Calculated properties

Measurements on LaCo2P2 (I4/mmm) find an ordered moment of 0.44 μB (tetragonal ThCr2Si2-type, for Co, neutron powder diffraction) and a saturation moment per atom of 0.156 μB (tetragonal, magnetic measurement). r²SCAN predicts that ThCr2Si2-type LaCo2P2 (remark: the magnetic order is undecided) has a maximum atomic magnetic moment μ_max of 0.70 μB, a magnetisation μ0M of 0.00 T, a magnitude of the spin polarisation P at the Fermi energy of 0.0 % and a lowest energy among non-FM spin configurations, referenced to FM of -1 meV per magnetic atom. r2SCAN+U gives O1-cobalt(IV) oxide [P-3m1] a maximum atomic magnetic moment μ_max of 1.04 μB, a magnetisation μ0M of 0.00 T and a lowest energy among non-FM spin configurations, referenced to FM of -18 meV per magnetic atom. r2SCAN+rVV10 predicts that LaRhSi [P4/nmm] has a maximum atomic magnetic moment μ_max of 0.06 μB, a magnetisation μ0M of 0.03 T, a magnitude of the spin polarisation P at the Fermi energy of 70 % and a lowest energy among non-FM spin configurations, referenced to FM of 5 meV per magnetic atom. r²SCAN predicts that Sc2MnRh5B2 [P4/mbm] (remark: the magnetic order is undecided) has a maximum atomic magnetic moment μ_max of 3.89 μB, a magnetisation μ0M of 0.37 T, a magnitude of the spin polarisation P at the Fermi energy of 27 % and a lowest energy among non-FM spin configurations, referenced to FM of 0.0 meV per magnetic atom. r²SCAN gives Hf2Pb2B [P-3m1] a maximum atomic magnetic moment μ_max of 0.09 μB, a magnetisation μ0M of 0.08 T and a magnitude of the spin polarisation P at the Fermi energy of 21 %. r²SCAN gives NpOSe [P4/nmm] (remark: the magnetic order is undecided) a maximum atomic magnetic moment μ_max of 2.74 μB, a magnetisation μ0M of 0.66 T, a magnitude of the spin polarisation P at the Fermi energy of 92 % and a lowest energy among non-FM spin configurations, referenced to FM of 3 meV per magnetic atom. r²SCAN gives Ag3Mo2O8 [P-1] a maximum atomic magnetic moment μ_max of 0.38 μB, a magnetisation μ0M of 0.00 T and a lowest energy among non-FM spin configurations, referenced to FM of -41 meV per magnetic atom. r²SCAN gives Yb3S2F4 [I4/mmm] a maximum atomic magnetic moment μ_max of 0.63 μB, a magnetisation μ0M of 0.17 T and a magnitude of the spin polarisation P at the Fermi energy of 100 %.